Computed values

NbSTe (space group P-6m2), on the lattice of TiSTe by DFT-r2SCAN => density of states within about 0.2 eV of the Fermi level 1.109 states/eV per atom
tetragonal YSiGeNbSe₈ (space group I4̄m2, no. 119) by DFT-PBE => density of states within about 0.4 eV of the Fermi level 0.231 states/eV per atom
tetragonal AgO₄I (space group I4̄2m, no. 121), +1% biaxial strain parallel to (001) by DFT-PBE => calculated band gap 0.2 eV; vs expt.: unstrained AgO4I (I41/a): optical gap = 1.69 eV (powder, direct, UV-vis diffuse reflectance)
GeSiP2Cl2 (space group Pmm2) by PBE+D3(BJ) => density of states within about 0.2 eV of the Fermi level 0.387 states/eV per atom
Ru4Co3 (space group R3), at 10 GPa by DFT-PBE => volume 12 Å³ per atom
AlInB2Sb4 (space group P-4m2), -1% biaxial strain in the (110) plane by revPBE => density of states within about 0.4 eV of the Fermi level 0.096 states/eV per atom
trigonal Pd₅CuSn₆ (space group P3̄m1, no. 164), at the lattice parameters of Au₅CuSn₆ by DFT-PBEsol => density of states within about 0.4 eV of the Fermi level 0.495 states/eV per atom
cubic Pb₄SiIBr₃ (space group P4̄3m, no. 215) by DFT-PBE (remark: doubtful) => density of states within about 0.2 eV of the Fermi level 0.314 states/eV per atom
Zr2CB (space group P4/mmm) by MACE-MPA-0 (machine-learned potential) (remark: without LO-TO splitting) => highest zone-center phonon 477 cm⁻¹
monoclinic GeSi₆C (space group Pm, no. 6), under uniaxial strain of +2.4% in the [010] direction by DFT-PBEsol => density of states within about 0.2 eV of the Fermi level 0.089 states/eV per atom, energy relative to the unstrained cell 4.471 meV/atom, uniaxial stress, positive in tension 3.575 GPa
SrPbTi2O6 (space group Pmm2) by DFT-PBEsol => volume 12 Å³ per atom
BiNbTe4 (space group P-6m2) by rev-vdW-DF2 => formation energy -0.1 eV per atom
HfZrS4 (space group P-1) by rev-vdW-DF2 (remark: doubtful: it relaxed to a cell whose proportions differ from the given one's by over 8%) => volume 22 Å³ per atom
cubic SnI₄ (space group P4̄3m, no. 215) by DFT (LDA) => volume 42 Å³ per atom; vs expt.: SnI4 (Pa-3): volume = 46.07 Å³/atom (diffraction)
WReS3Se, sheet by DFT-PBEsol => mean distance to the nearest neighbour 2.404 Å, height between the outermost atoms 3.448 Å, lattice constant a 3.131 Å, lattice constant b 5.474 Å, mean distance from the Re site to its 6 nearest neighbours 2.412 Å
monoclinic YSc₄InN₆ (space group Cm, no. 8), +2% biaxial strain parallel to (100) by DFT-r2SCAN => mean in-plane stress, positive in tension 6.679 GPa
MoS2, sheet, +2.4% biaxial strain in its plane by Stillinger-Weber (force field) => energy relative to the unstrained cell 12.48 meV/atom, mean in-plane stress, positive in tension 2.789 N/m
monoclinic MnNi₃O₄ (space group P2/m, no. 10), +2% biaxial strain parallel to (001) by DFT-PBEsol (remark: doubtful: differences from other cells or methods may come from unequal k-meshes, smearings or other settings) => largest spin moment on one atom 3.666 μB
orthorhombic Pb₄C₃Ge (space group Amm2, no. 38) by revPBE+D3(BJ) => density of states within about 0.2 eV of the Fermi level 0.163 states/eV per atom
orthorhombic BiSeI (space group Pnma, no. 62), under uniaxial strain of +1.6% in the [010] direction by DFT (LDA) (remark: doubtful) => hole mass (harmonic mean over directions) 0.671 m_e
TiTaAl4 (space group Amm2) by PW91 => formation energy -0.3 eV per atom
cubic MoTi₂Al (space group Fm3̄m, no. 225) by EAM (force field) => volume 18 Å³ per atom
Ga4Al2Sb2PN3 (space group Pm) by DFT-PBEsol => volume 18 Å³ per atom
cubic Mn₆AlSi (space group Pm3̄, no. 200) by SevenNet-l3i5 (machine-learned potential) (remark: without LO-TO splitting) => highest zone-center phonon 378 cm⁻¹